First-principles data

When Hg incorporated on the In sublattice (Hg_In) in intermetallic Ag6InSn [P4/mmm] (1 in 4) is calculated with WC, the electronic density of states near the Fermi level (within about 0.4 eV) is 0.306 states/eV per atom.

When Sb substituting for Se (next to 2 Nb and 1 W) in NbW2MoSe8 [Pmm2] (6.25% Sb) is calculated with LDA (remark: doubtful: the average over energy may be far from the value at the Fermi level itself, and can even change the other way), the electronic density of states near the Fermi level (within about 0.4 eV) is 0.285 states/eV per atom.

We ran LDA on Hf incorporated on the Ti sublattice (Hf_Ti) in C49 TiSi2 [Cmcm] (25% Hf) and found that its electronic density of states near the Fermi level (within about 0.4 eV) is 0.295 states/eV per atom.

We ran LDA on intermetallic FePt3 [Pmmm] and found that its electronic density of states near the Fermi level (within about 0.4 eV) is 1.113 states/eV per atom, its spin polarization near the Fermi level is -7.39 % and its maximum local spin moment is 2.999 μB. As measured, FePt3 (Pm-3m) has an ordered moment of 3.3 μB (for Fe, neutron diffraction).

When a neutral vacant Ni site (Va_Ni) in C15 CaNi2 [Fd-3m] (24-atom cell) is calculated with PBEsol, the electronic density of states near the Fermi level (within about 0.4 eV) is 0.784 states/eV per atom.

When Cd incorporated on the Ga sublattice (Cd_Ga) in intermetallic MgSc2Ga2 [P4/mbm] (25% Cd) is calculated with PBEsol, the electronic density of states near the Fermi level (within about 0.4 eV) is 0.755 states/eV per atom.

When a neutral vacant Fe site (Va_Fe) (next to 2 Co and 6 Fe) in intermetallic Fe7Co [Im-3m] (32-atom cell) is calculated with PBE, the electronic density of states near the Fermi level (within about 0.4 eV) is 0.816 states/eV per atom, the spin polarization near the Fermi level is -8.98 % and the maximum local spin moment is 2.624 μB.

We ran rSCAN on a neutral vacant Zr site (Va_Zr) in zirconium molybdenum sulfide (ZrMoS4) [Pmma] (24-atom cell) and found that its electronic density of states near the Fermi level (within about 0.4 eV) is 0.527 states/eV per atom.

When Al incorporated on the Zn sublattice (Al_Zn) (site 1 of 3) in intermetallic Ag3Zn3Sn2 [Pm] (under -0.5% of biaxial strain in the (010) plane (on the ordered crystal's own axes), 16.7% Al) is calculated with WC, the electronic density of states near the Fermi level (within about 0.4 eV) is 0.292 states/eV per atom.

We ran LDA on a neutral vacant Te site (Va_Te) in NbWSe3Te [P3m1] (24-atom cell) (remark: doubtful) and found that its electronic density of states near the Fermi level (within about 0.4 eV) is 0.492 states/eV per atom.

When Pd substituting for Ru in TaRuCo2 [P4/mmm] (12.5% Pd) is calculated with PBEsol, the electronic density of states near the Fermi level (within about 0.4 eV) is 1.070 states/eV per atom.

We ran LAK on W incorporated on the vanadium sublattice (W_V) in titanium vanadium silicide (TiVSi2) [Pmmm] (25% W) and found that its electronic density of states near the Fermi level (within about 0.4 eV) is 0.564 states/eV per atom.

We ran r²SCAN on Hg incorporated on the In sublattice (Hg_In) in zinc-blende InBi (1 in 16) and found that its electronic density of states near the Fermi level (within about 0.4 eV) is 0.211 states/eV per atom.

We ran MS2 on LuNi2B2C [I4/mmm] (remark: doubtful: the average over energy may be far from the value at the Fermi level itself, and can even change the other way) and found that its electronic density of states near the Fermi level (within about 0.4 eV) is 0.395 states/eV per atom.

When SbNbS4 [P-6m2] is calculated with LDA, the electronic density of states near the Fermi level (within about 0.4 eV) is 0.603 states/eV per atom.

We ran r²SCAN on Pt2GeSi [Pmc2_1] and found that its electronic density of states near the Fermi level (within about 0.4 eV) is 0.247 states/eV per atom.

When copper zinc oxide (CuZnO2) [P3m1] is calculated with r2SCAN+D3(BJ), the electronic density of states near the Fermi level (within about 0.4 eV) is 0.681 states/eV per atom.

We ran r2SCAN+rVV10 on tungsten molybdenum vanadium sulfide (WMo2VS8) [Pmm2] and found that its electronic density of states near the Fermi level (within about 0.4 eV) is 0.226 states/eV per atom.

We ran PBEsol on intermetallic WRe [Cmmm] and found that its electronic density of states near the Fermi level (within about 0.4 eV) is 0.823 states/eV per atom.

We ran PBE+D4 on cadmium zinc oxide (CdZnO2) [R-3m] (remark: doubtful: the average over energy may be far from the value at the Fermi level itself, and can even change the other way) and found that its electronic density of states near the Fermi level (within about 0.4 eV) is 0.022 states/eV per atom.

When a neutral vacant O site (Va_O) in rutile-type IrO2 (24-atom cell) is calculated with r2SCAN+rVV10, the electronic density of states near the Fermi level (within about 0.4 eV) is 0.466 states/eV per atom.

When Te incorporated on the As sublattice (Te_As) (next to 1 Sn and 3 Zn) in zinc tin arsenide (ZnSnAs2) [R3m] (1 in 14) is calculated with PBEsol, the electronic density of states near the Fermi level (within about 0.4 eV) is 0.143 states/eV per atom.

When Sn substituting for Sb in Au5Sb [R32] (1 in 4) is calculated with PBEsol (remark: doubtful), the electronic density of states near the Fermi level (within about 0.4 eV) is 0.294 states/eV per atom.

We ran PBEsol on Si incorporated on the N sublattice (Si_N) (next to 1 Al and 3 Ga) in Ga4AlN3P2 [R3m] (16.7% Si) and found that its electronic density of states near the Fermi level (within about 0.4 eV) is 0.098 states/eV per atom.